According to DFT (PBEsol), SnGeSiC (Pmn21) has a volume of 16.8 Å³ per atom.

According to DFT (PBEsol), pyrite copper disulfide has a volume of 15.4 Å³ per atom. In experiments on it, the volume is 16.17 Å³/atom (diffraction).

According to DFT (r2SCAN), the Ca-Ag compound CaAg (Cmcm, #63) has a volume of 26.9 Å³ per atom. When it is measured, the volume is 27.22 Å³/atom (diffraction).

At the DFT (PBE) level, K4BrCl3 (Im-3m) shows a volume of 29.4 Å³ per atom.

According to PBE+D3(BJ), 1T-SSeSn has a volume of 24.0 Å³ per atom.

According to PET-OMat-S (machine-learned potential), lanthanum zinc silicide (LaZn3Si2) (P6/mmm, #191) has a volume of 18.6 Å³ per atom.

At the r²SCAN+D3(BJ) level, kawazulite (Bi2SeTe2) shows a volume of 32.9 Å³ per atom.

According to DFT (PBE), GaF3 (R-3c) has a volume of 12.5 Å³ per atom. In the lab, GaF3 (R-3c) shows a volume of 11.77 Å³/atom (293 K, diffraction).

At the MACE-MPA-0 (machine-learned potential) level, tantalum selenide (Ta3Se4) (C2/m, #12) shows a volume of 19.9 Å³ per atom.

At the rSCAN level, FeMo (Pm-3m) shows a volume of 13.7 Å³ per atom.

At the PET-OMAD-S (machine-learned potential) level, ordered Hf0.5Ti0.5N (P4/mmm, #123) shows a volume of 10.4 Å³ per atom.

At the PET-OMat-S (machine-learned potential) level, gadolinium yttrium germanide (GdYGe2) (Amm2, #38) shows a volume of 23.5 Å³ per atom.

At the MACE-MPA-0+D3(BJ) (machine-learned potential) level, SiGe3O8 (C2) shows a volume of 14.7 Å³ per atom.

At the PET-MAD-S 1.6 (machine-learned potential) level, ε-Ti2N (P42/mnm) shows a volume of 12.3 Å³ per atom. When it is measured, the volume is 12.37 Å³/atom (diffraction).

At the PBEsol+U level, quartz (silica) (P3221, #154) shows a volume of 12.0 Å³ per atom. Experimentally, SiO2 (P3221) has a volume of 12.57 Å³/atom (diffraction).

According to DFT (PBEsol), RuRh (P4/mmm) has a volume of 13.4 Å³ per atom.

According to DFT (PBEsol), WMo2Si6 (C222) has a volume of 13.2 Å³ per atom.

At the DFT (PBEsol) level, GeN4Si2 (P21/m, #11) shows a volume of 11.1 Å³ per atom.

At the DFT (PBEsol) level, ordered Sn0.5Ge0.5O2 (I41md, #109) shows a volume of 10.8 Å³ per atom.

At the SevenNet-0+D3(BJ) (machine-learned potential) level, Sb2Se3 (Pnma) shows a volume of 26.1 Å³ per atom. As measured, Sb2Se3 (Pnma) has a volume of 27.09 Å³/atom (diffraction).

According to SevenNet-0+D3(BJ) (machine-learned potential), W2Se3S (Cm) has a volume of 19.5 Å³ per atom.

At the PET-OMat-S (machine-learned potential) level, calcite-type cobalt carbonate (remark: not the ground state) shows a volume of 9.7 Å³ per atom. In the lab, it shows a volume of 9.39 Å³/atom (diffraction).

According to DFT (PBEsol), magnesium germanium nitride (MgGeN2) (P3m1, #156) has a volume of 12.0 Å³ per atom.

At the SevenNet-0 (machine-learned potential) level, barium strontium copper oxide (BaSrCu4O4) (I-4m2, #119) shows a volume of 16.1 Å³ per atom.

At the DFT (PBE) level, cadmium telluride (CdTe) shows a volume of 36.3 Å³ per atom. Experimentally, CdTe (F-43m) has a volume of 34.01 Å³/atom (diffraction).

According to PET-MAD-S 1.6 (machine-learned potential), potassium chloride (KCl) (Pm-3m, #221) has a volume of 26.8 Å³ per atom. When KCl (Fm-3m) is measured, the volume is 30.94 Å³/atom (diffraction).

At the PET-OMat-S (machine-learned potential) level, indium gallium aluminum arsenide (InGaAlAs3) (Cm, #8) shows a volume of 25.5 Å³ per atom.

At the DFT (PBE) level, hexagonal molybdenum phosphide shows a volume of 14.6 Å³ per atom. When it is measured, the volume is 14.35 Å³/atom (diffraction).

According to PET-OMat-S (machine-learned potential), Mg3Cd (P63/mmc) has a volume of 21.9 Å³ per atom.

According to LAK, ordered AlAs0.75P0.25 (P-43m, #215) has a volume of 22.8 Å³ per atom.

According to DFT (PBE), Br2Cl4CsRbSn (I-4m2, #119) has a volume of 34.6 Å³ per atom.

At the SevenNet-l3i5+D3(BJ) (machine-learned potential) level, ordered Mg0.5Cd0.5Cl2 (C2/m, #12) shows a volume of 23.5 Å³ per atom.